[PET-OMat-S (machine-learned potential)] ordered TaCo6Al0.5Ga0.5 (I4/mmm): volume per atom = 11.7 Å³ per atom
[DFT-HSE06] M'-type LuO4Ta, +1.5% biaxial strain in the (010) plane: theoretical minimum direct band gap = 5.931 eV, median of the energy distribution of optical transitions = 10.48 eV
[r2SCAN+D3(BJ)] orthorhombic S2Si (Ibam), -3% biaxial strain in the (010) plane: volume per atom = 23.4 Å³ per atom [lab value: unstrained S2Si (Ibam): volume 24.96 Å³/atom (diffraction)]
[HSE06+D3(BJ)] C32H16O6 (P2_1/c), at 3 GPa (remark: doubtful: the cell isn't fully relaxed): min. optical phonon freq. at Γ (imag. as negative) = 25.18 cm-1
[r2SCANh] MoS2 (P-6m2): absorption edge at α = 10 μm⁻¹ = 2.341 eV, R(589 nm) = 35.06 %, 589 nm refractive index = 3.903, absorption index k at 589 nm = 0.024, 193 nm refractive index = 2.359, absorption index k at 193 nm = 2.442 [lab value: MoS2 (hexagonal, P63/mmc): refractive index 4.7 (at 589 nm, single value for anisotropic crystal)]
[r2SCAN+rVV10] AcCsTe2 (P6_3/mmc): m_e* = 0.49 m0
[MACE-MPA-0 (machine-learned potential)] ordered MgS0.25Te0.75 (R3m): Voigt–Reuss–Hill shear modulus = 14.14 GPa, E_VRH = 38.18 GPa, elastic constant C11 = 65.88 GPa, elastic constant C12 = 33.88 GPa, elastic constant C13 = 27.47 GPa, elastic constant C33 = 73.18 GPa
[DFT-PBEsol] Fe7Ni2 (P-3m1), +3.6% biaxial strain in the (0001) plane: strain-induced change in total energy = 35.68 meV/atom, mean in-plane normal stress in the tension-positive convention = 13.73 GPa
[MACE-MPA-0 (machine-learned potential)] BaCrS2 (P4/nmm), +1.5% biaxial strain in the (001) plane: strain-induced change in total energy = 4.116 meV/atom, mean in-plane normal stress in the tension-positive convention = 1.740 GPa
[DFT-PBEsol] Li10P2Se12Si (P4_2mc), -1% uniaxial strain along [100]: m_e* = 0.42 m0
[r2SCAN+D3(BJ)] Kr (P6_3/mmc): m_e* = 0.47 m0 [lab value: Kr (solid, Fm-3m): electron mass 0.5 m_e (from Wannier series of methyl iodide impurity, impurity absorption spectra)]
[DFT-PBEsol] MnCo2Zn (Fm-3m): volume per atom = 11.0 Å³ per atom
[DFT-r2SCAN] CsF3Ta (P6_3/mmc) (remark: doubtful: differences from other cells or methods may come from unequal k-meshes, smearings or other settings): density of states within about 0.2 eV of the Fermi energy = 0.039 states/eV per atom
[HISS] Se3Ta2 (P2_1/m), -3% biaxial strain in the (001) plane: theoretical VBM–CBM gap = 0.00 eV
[PBEsol+D3] CO2-III (Cmce), at 6 GPa: volume per atom = 10.4 Å³ per atom [lab value: CO2 (Pa-3) at ambient pressure: volume 14.82 Å³/atom (150 K, diffraction)]
[r2SCAN+SOC] W2Zr3 (I4/mmm), -1.6% uniaxial strain along [001]: density of states within about 0.2 eV of the Fermi energy = 1.419 states/eV per atom, strain-induced change in total energy = 0.986 meV/atom, applied uniaxial stress (σ > 0 for tension) = -0.988 GPa